DFT results

- Ca3Pd2Ga2 [Pbcm]: r²SCAN net spin moment 0.00 Bohr magnetons per atom
- B-type Sm2O3: r²SCAN (remark: with a line 80% as strong at 378 cm⁻¹) position of the strongest Raman peak between 120 and 400 cm⁻¹ 261 1/cm
- Hg3MoO6 [P-1]: AMSET (on r2SCAN's bands) μ_n (photodiode) 11.7 cm²/(V s), mobility μ_p of holes in the photodiode material 1.7 cm²/(V s)
- ScPtAl [P-62m]: Eliashberg theory (on r2SCAN's linear response, with PBEsol's spin-orbit correction) Sommerfeld coefficient γ (r2SCAN, SOC-corrected where applicable) 7.10 mJ/(mol K²), anisotropic Migdal–Eliashberg critical temperature T_c (r²SCAN, SOC-corrected where applicable) 1.8 K, λ_ep 0.57, superconducting transition temperature from isotropic Eliashberg theory 1.5 K, relative spread of the superconducting gap over the Fermi surface (r2SCAN, with any SOC correction) 90 %, λ_L (clean limit) 64 nm
- Zn4(P2S6)3 [C2/m]: r2SCAN+rVV10 phononic thermal conductivity κ_ph parallel to the crystallographic a axis at 300 K from the BTE at the r2SCAN level 1.45 W/(m·K), κ_L along b at 300 K (r2SCAN, phonon BTE) 2.30 W/(m·K), κ_ph ∥ c (300 K, BTE, r2SCAN) 0.90 W/(m·K), cutoff MFP giving half of the total lattice thermal conductivity at 300 K by the BTE with the r2SCAN meta-GGA 39.8 nm, isotopically pure average lattice thermal conductivity at 300 K (r2SCAN, BTE) 1.56 W/(m·K), fractional four-phonon contribution to the inverse lifetime of heat-carrying phonons at 300 K from Boltzmann transport theory at the r2SCAN level 12.0 %
- Ba3Sr4O7 [Immm]: HSE theoretical bandgap energy 3.84 eV
- monazite LaPO4, temperature: 300: HSE largest principal value of the lattice thermal conductivity tensor at 300 K (HSE06, phonon BTE) 3.66 W/(m·K), average isotopically pure lattice thermal conductivity at 300 K (BTE, HSE06) 2.95 W/(m·K), four-phonon scattering fraction for heat-carrying phonons at 300 K (BTE, HSE06) 7.9 %, phonon MFP at 50% of cumulative κ_L at 300 K from the HSE06 Boltzmann transport equation 14.8 nm, 300 K lattice thermal conductivity (LTC) along a from the Peierls–Boltzmann equation using HSE06 3.59 W/(m·K), κ_L along b at 300 K (BTE, HSE06) 2.71 W/(m·K); vs expt.: thermal conductivity 3.61 W/(m K) (polycrystal, 298 K, from thermal diffusivity)
- Ti8ON3 [P2/m]: r²SCAN net spin moment 0.00 Bohr magnetons per atom
- PrGaO3 [Pnma]: r²SCAN formation energy -2.90 eV atom⁻¹
- Gd2Cu2As3O [P21/m], (10-3) surface: r²SCAN surface formation energy 0.93 J m⁻²
- In5Bi3 [I4/mcm]: LDA formation energy 0.02 eV atom⁻¹
- Zn(IO3)2·H2O [P2_1/c]: r2SCAN0 (remark: without LO-TO splitting) maximum zone-center phonon frequency (no LO-TO splitting) 3754 1/cm
- BiInO3 [Pna2_1]: r2SCANh (remark: without LO-TO splitting) maximum zone-center phonon frequency (no LO-TO splitting) 612 1/cm
- MgZnTe2 [P-4m2]: AMSET without the carriers' screening of phonons (r2SCAN's bands fitted to HSE06's, with spin-orbit coupling) POP share of the total electron scattering rate at 600 K (pure crystal) 97 %, AMSET peak σS² along the most favourable axis divided by σS² along the least favourable axis at equal n-type doping and 600 K 1.2, maximum n-type power factor along the best axis at 600 K (AMSET) 5.3 μW/(cm K²), AMSET n-type conductivity at 600 K for n = 10¹⁹ cm⁻³ 139 S/cm, AMSET-calculated mobility at 600 K for an electron concentration of 10¹⁹ cm⁻³ 86 cm²/(V s)
- MgP4 [P2_1/c], temperature: 300, grain: 20, mass of: Mg, mass: 112.4: Boltzmann equation in the hybrid HSE06, with Mg's mass set to 112.4 wave-like tunneling fraction of κ_L at 300 K from the HSE06 Boltzmann transport equation with one element's atomic mass altered 1.71 %, four-phonon scattering fraction for heat-carrying phonons at 300 K (BTE, HSE06, one element's mass changed) 12.6 %, Λ_50% of κ_L accumulation (300 K, BTE, HSE06, one element's mass changed) 98.4 nm, κ_L along a at 300 K (HSE06 BTE, one element's mass changed) 4.19 W/(m·K), HSE06 phonon thermal conductivity in the b direction at 300 K from Boltzmann transport theory with one element's mass artificially altered 5.02 W/(m·K), lattice thermal conductivity along the c axis at 300 K (BTE, HSE06) with the atomic mass of one element altered 5.20 W/(m·K)
- Ag2ZnSnTeS3 [P1]: HSE formation energy -0.44 eV atom⁻¹
- Pt3CuZn4 [I4/mmm]: r2SCAN, with independent particles extinction coefficient k of the film at 248 nm 1.94, n_film(248 nm) 1.95
- YScZn [P4/nmm]: r2SCAN+rVV10, from the optical spectrum conduction-electron plasma energy 2.59 eV
- α-Al4SiC4: r2SCAN+rVV10 theoretical bandgap energy 1.45 eV; vs expt.: band gap 2.4 eV (hexagonal, single crystal, UV-Vis-NIR transmittance)
- Sr3CdIrO6 [R-3c]: r²SCAN (remark: the magnetic order is undecided) largest atomic magnetic moment 0.46 μ_B, volume magnetization μ_0M 0.07 T, lowest energy among non-FM spin configurations, referenced to FM 5 meV per magnetic atom
- Fe9Co7 [Pm-3m]: r2SCAN+DMFT at 600 K with a fixed double counting relative change in resistivity for a tenfold reduction in the assumed scattering rate 9 %, paramagnetic PF (DMFT, 600 K) 0.0 μW/(cm K²), paramagnetic DMFT electronic thermal conductivity at 600 K 18.7 W/(m·K)
- MnV2O5 [Cmcm]: r2SCAN+U largest atomic magnetic moment 3.94 μ_B, volume magnetization μ_0M 0.00 T, lowest energy among non-FM spin configurations, referenced to FM -12 meV per magnetic atom
- Ca2TeS [R3m]: r2SCAN+rVV10 phononic thermal conductivity κ_ph parallel to the crystallographic a axis at 300 K from the BTE at the r2SCAN level 3.69 W/(m·K), κ_L along b at 300 K (r2SCAN, phonon BTE) 3.69 W/(m·K), κ_ph ∥ c (300 K, BTE, r2SCAN) 1.25 W/(m·K), cutoff MFP giving half of the total lattice thermal conductivity at 300 K by the BTE with the r2SCAN meta-GGA 11.5 nm, isotopically pure average lattice thermal conductivity at 300 K (r2SCAN, BTE) 2.90 W/(m·K), fractional four-phonon contribution to the inverse lifetime of heat-carrying phonons at 300 K from Boltzmann transport theory at the r2SCAN level 12.3 %
- InSiTe3 [R-3]: r2SCAN+rVV10 ρ_calc 5.58 g/cc, energy above the convex hull of competing phases -39 meV/atom, atomisation energy per atom 3.29 eV atom⁻¹
- Au12HgSn6 [R-3]: r2SCAN+rVV10 second-highest principal plasma energy divided by the highest 1, total solar absorptance of a smooth, flat surface 27 %, luminous transmittance in daylight (10 nm film) 22 %, −ε_1/ε_2 at 1064 nm 0.67, reflectivity at 1064 nm 77 %, reflectivity difference ΔR between polarisations at λ = 1064 nm 4 points
- alpha-NaVO3 [C2/c]: r²SCAN phononic thermal conductivity κ_ph parallel to the crystallographic a axis at 300 K from the BTE at the r2SCAN level 1.24 W/(m·K), κ_L along b at 300 K (r2SCAN, phonon BTE) 0.98 W/(m·K), κ_ph ∥ c (300 K, BTE, r2SCAN) 2.65 W/(m·K), cutoff MFP giving half of the total lattice thermal conductivity at 300 K by the BTE with the r2SCAN meta-GGA 2.8 nm, isotopically pure average lattice thermal conductivity at 300 K (r2SCAN, BTE) 1.55 W/(m·K), fractional four-phonon contribution to the inverse lifetime of heat-carrying phonons at 300 K from Boltzmann transport theory at the r2SCAN level 35.4 %
- LaTa7O19 [P-6c2]: r2SCANh net spin moment 0.00 Bohr magnetons per atom
- Gd2Ni2O5 [Ima2]: r2SCAN+U average volume per atom 12.4 Å3/atom
- trigonal Mg3Bi2: Meep, on r2SCAN with the gap of HSE06 extinction ratio of the wire grid at 193 nm 8.0 dB, pass-axis transmittance of the wire grid at 193 nm 27 %
- SiS [Cmc2_1]: derived from AMSET without the carriers' screening of phonons (r2SCAN's bands fitted to HSE06's, with spin-orbit coupling), and from the phonons' Boltzmann equation (r2SCAN+rVV10) p-type zT_max at 600 K with κ_lat extrapolated from 300 K 0.093
- Pd3B [C2/m], (131)-oriented surface: r²SCAN work function Φ 4.90 eV
- Gd3Sc5O12 [Ia-3d]: r²SCAN (remark: the magnetic order is undecided) largest atomic magnetic moment 6.90 μ_B, volume magnetization μ_0M 0.00 T, lowest energy among non-FM spin configurations, referenced to FM 0.0 meV per magnetic atom